Calculated properties

Compound & Symmetry & Functional & Remark & Bulk modulus [GPa] & experimental value \\
\hline
Co3 Ge1 Hf1 Si3 Ti1 & Pm & MACE-MPA-0 (machine-learned potential) & doubtful: it relaxed to a cell whose proportions differ from the given one's by over 8% & 161 & - \\
cubic HgTe & F-43m, #216 & PET-MAD-S 1.6 (machine-learned potential) & - & 38 & bulk modulus = 42.3 GPa (zincblende) \\
alpha-PbO & P4/nmm & PET-OMat-S+D3(BJ) (machine-learned potential) & - & 29 & bulk modulus = 23.1 GPa (powder, high-pressure X-ray diffraction) \\
Co4Pd & Immm & EAM (force field) & - & 175 & - \\
Sn3Si2Ge5 & R3m & GFN1-xTB (tight binding) & - & 66 & - \\
CeCoSn & P4/nmm, #129 & PET-OMat-S (machine-learned potential) & - & 71 & - \\
Cd3Hg3SeS2Te3 & Cm & PET-OMat-S (machine-learned potential) & - & 38 & - \\
HfMoN2 & P-6m2 & SevenNet-l3i5 (machine-learned potential) & - & 314 & - \\
ordered Cd$_{0.8}$Hg$_{0.2}$Te & R3m, #160 & Stillinger-Weber (force field) & - & 43 & - \\
Cr5Te3S5 & Cm & SevenNet-l3i5 (machine-learned potential) & - & 51 & - \\
L12 Cu$_3$Ag & Pm-3m, #221 & PBEsol & - & 151 & - \\
antiperovskite Ca$_3$PbO & Pm-3m, #221 & PBE+D3(BJ) & - & 57 & - \\
bct Si & I4/mmm, #139 & r2SCAN & - & 89 & Si (diamond, Fd-3m): bulk modulus = 98.8 GPa \\
MoSi$_3$C$_4$ & P3m1, #156 & MACE-MPA-0 (machine-learned potential) & - & 190 & - \\
Ga$_4$AlN$_3$P$_2$ & R3m, #160 & PBEsol & - & 125 & - \\
KRbWCl$_6$ & F-43m, #216 & PBEsol & - & 16 & - \\
Si2N2O & Cmc21 & MACE-MPA-0 (machine-learned potential) & - & 128 & - \\
CuSn$_4$ & Ccce, #68 & PET-OMat-S (machine-learned potential) & - & 45 & - \\
MgZnCd$_2$O$_4$ & Amm2, #38 & SevenNet-l3i5 (machine-learned potential) & - & 107 & - \\
Hg3BiSbS2Cl8 & Cm & rVV10 & - & 30 & - \\
ScAlIn$_2$O$_6$ & R3, #146 & PBEsol & - & 184 & - \\
InGaAlAs$_3$ & P3m1, #156 & MACE-MPA-0+D3(BJ) (machine-learned potential) & - & 68 & - \\
ordered Al$_{0.25}$In$_{0.75}$P & P-43m, #215 & SevenNet-0 (machine-learned potential) & - & 61 & - \\
Co$_3$Ni$_2$Si$_{10}$ & C2/m, #12 & MACE-MPA-0 (machine-learned potential) & - & 189 & - \\
Si$_3$SnGe$_2$ & Cm, #8 & PET-OMat-S (machine-learned potential) & - & 64 & - \\
ScZnAlO$_4$ & R3m, #160 & PBEsol & - & 186 & - \\
zinc-blende GaSb & F-43m & MACE-MPA-0 (machine-learned potential) & - & 49 & bulk modulus = 56.5 GPa \\
Ta$_6$In$_5$ & P6$_3$/mmc, #194 & SevenNet-0 (machine-learned potential) & - & 123 & - \\
CdHg3STe3 & Pmm2 & r2SCAN+D4 & - & 45 & - \\
Ga4PAsSb2 & Cm & PET-OMat-S (machine-learned potential) & - & 54 & - \\
Hf$_3$AlC & Cmcm, #63 & PET-OMAD-S (machine-learned potential) & - & 129 & - \\
PtPdGe2 & Pmc21 & PET-OMat-S (machine-learned potential) & - & 132 & - \\